Calculated properties

[vdW-DF3-opt2] hexagonal close-packed Ar: hole effective mass (harmonic mean over directions) = 2.682 m_e, VRH shear modulus G = 2.22 GPa, aggregate Young's modulus Y (VRH) = 5.63 GPa, elastic stiffness constant C11 = 7.27 GPa, elastic stiffness constant C12 = 3.08 GPa; vs lab value: Ar (solid, Fm-3m): shear modulus = 1 GPa (76.8 K, Hill average of single-crystal elastic constants), Young's modulus = 2.6 GPa (76.8 K, Hill average of single-crystal elastic constants)
[PBEsol] ordered Mg₀.₂Cd₀.₄Zn₀.₄O in I4̄m2, no. 119: hole effective mass (harmonic mean over directions) = 0.293 m_e, VRH shear modulus G = 28.61 GPa, aggregate Young's modulus Y (VRH) = 79.66 GPa, elastic stiffness constant C11 = 178.1 GPa, elastic stiffness constant C12 = 73.60 GPa
[r²SCAN] SnMg₄Se₅ in R3̄m, no. 166, +3.38% shear deformation between [0001] and [112̄0]: hole effective mass (harmonic mean over directions) = 0.629 m_e, E_strain = 3.343 meV/atom, shear stress σs = 1.449 GPa
[HLE17] Zn₃Hg₂MgTe₆ in Pmm2, no. 25: hole effective mass (harmonic mean over directions) = 0.282 m_e
[PBEsol] VKN₂ in Fd3̄m, no. 227 (remark: doubtful): hole effective mass (harmonic mean over directions) = 0.257 m_e
[rev-vdW-DF2] GaIn₂Se₂S in P3m1, no. 156, +3.6% shear deformation between [11̄00] and [0001]: hole effective mass (harmonic mean over directions) = 0.119 m_e, E_strain = 1.234 meV/atom, shear stress σs = 0.425 GPa
[r²SCAN] CaLi₂PH in Cmcm, no. 63: hole effective mass (harmonic mean over directions) = 0.440 m_e
[r²SCAN] HfSi₂O₆ in C222, no. 21, at 10 GPa (remark: doubtful): hole effective mass (harmonic mean over directions) = 1.609 m_e
[GFN1-xTB (tight binding)] ordered W₀.₂₅Mo₀.₇₅Se₂ in P6̄m2, no. 187 (remark: doubtful: it relaxed to a cell whose proportions differ from the given one's by over 8%): hole effective mass (harmonic mean over directions) = 0.818 m_e
[r2SCAN+D3(BJ)] CaVI4 in P2/m: hole effective mass (harmonic mean over directions) = 2.621 m_e, VRH shear modulus G = 9.67 GPa, aggregate Young's modulus Y (VRH) = 24.25 GPa, maximum site-projected spin moment = 2.673 Bohr magnetons, Poisson's ratio νH in the Hill approximation = 0.253
[r2SCAN+D4] POBr3 in Pmn21 (remark: doubtful): hole effective mass (harmonic mean over directions) = 2.280 m_e
[r2SCAN+D3(BJ)] α-KrF2 in I4/mmm, at 2 GPa (remark: doubtful): hole effective mass (harmonic mean over directions) = 2.568 m_e
[r²SCAN] BiCu₂LaO₂Te₂ in Cm, no. 8: hole effective mass (harmonic mean over directions) = 0.575 m_e, energy difference ΔE with respect to the P4mm ordered configuration = -7.356 meV/atom
[r2SCAN+rVV10] Ge₈H₂₄N₆NiO₄ in P1̄, no. 2: hole effective mass (harmonic mean over directions) = 3.283 m_e, maximum site-projected spin moment = 1.555 Bohr magnetons
[AM05] B5AlN4P2 in R3: hole effective mass (harmonic mean over directions) = 0.822 m_e
[mBJ] InF₃ in R3̄c, no. 167, lattice parameters set to IrF₃ values (remark: doubtful): hole effective mass (harmonic mean over directions) = 2.342 m_e
[mBEEF] C10H8ClNO2S in P-1 (remark: doubtful): hole effective mass (harmonic mean over directions) = 6.542 m_e
[HSE06+D3] Sc₂H₂FBr₃ in P3m1, no. 156 (remark: doubtful: two programs disagree under rev-vdW-DF2): hole effective mass (harmonic mean over directions) = 1.350 m_e
[HSEsol] dry ice (CO₂), at 0.5 GPa (remark: doubtful): hole effective mass (harmonic mean over directions) = 4.598 m_e
[r²SCAN] TlHBr₂ in I4/mcm, no. 140: hole effective mass (harmonic mean over directions) = 0.600 m_e
[HSE06] Cs2PbTe2 in Ibam, -1.2% biaxial strain in the (001) plane (remark: doubtful): hole effective mass (harmonic mean over directions) = 0.997 m_e
[r2SCAN+D3(BJ)] ordered Ga₀.₆₂₅Al₀.₃₇₅Se₀.₈₇₅S₀.₁₂₅ in P3m1, no. 156: hole effective mass (harmonic mean over directions) = 0.621 m_e
[PBEsol] PbBaTeO₆ in P312, no. 149 (remark: doubtful): hole effective mass (harmonic mean over directions) = 4.939 m_e
[LAK] GaSiO₃ in P3̄1m, no. 162 (remark: doubtful: the cell may not be fully relaxed): hole effective mass (harmonic mean over directions) = 0.618 m_e
[LDA] cubic TiBaO₃ in Pm3̄m, no. 221 (remark: doubtful): hole effective mass (harmonic mean over directions) = 1.118 m_e
[r²SCAN] chalcopyrite GaCuS₂ in I4̄2d, no. 122, ε_[100] = -0.75%, uniaxial: hole effective mass (harmonic mean over directions) = 0.464 m_e, E_strain = 0.228 meV/atom, uniaxial normal stress (compression negative) = -0.441 GPa; vs lab value: unstrained GaCuS2 (I-42d): hole mass = 0.69 m_e (single crystal, Hall-effect analysis)
[PBEsol] BeCaNH in P3m1, no. 156: hole effective mass (harmonic mean over directions) = 0.419 m_e, VRH shear modulus G = 55.91 GPa, aggregate Young's modulus Y (VRH) = 138.2 GPa, elastic stiffness constant C11 = 191.8 GPa, elastic stiffness constant C12 = 89.56 GPa
[SOGGA] C₄₆H₂₆Br₆N₈O₁₂ in P1̄, no. 2, at 1 GPa (remark: doubtful): hole effective mass (harmonic mean over directions) = 4.321 m_e
[TASK] Cu2HPS4 in P1 (remark: doubtful): hole effective mass (harmonic mean over directions) = 0.829 m_e
[WC] GaBN₂ in P3m1, no. 156: hole effective mass (harmonic mean over directions) = 0.706 m_e
[r²SCAN] ordered Cd₀.₂₅Mg₀.₅Zn₀.₂₅S in P3m1, no. 156: hole effective mass (harmonic mean over directions) = 0.605 m_e, VRH shear modulus G = 21.61 GPa, aggregate Young's modulus Y (VRH) = 58.21 GPa, elastic stiffness constant C11 = 92.58 GPa, elastic stiffness constant C12 = 50.41 GPa
[PBEsol] InGa5Al2P2As6 in Fmm2: hole effective mass (harmonic mean over directions) = 0.134 m_e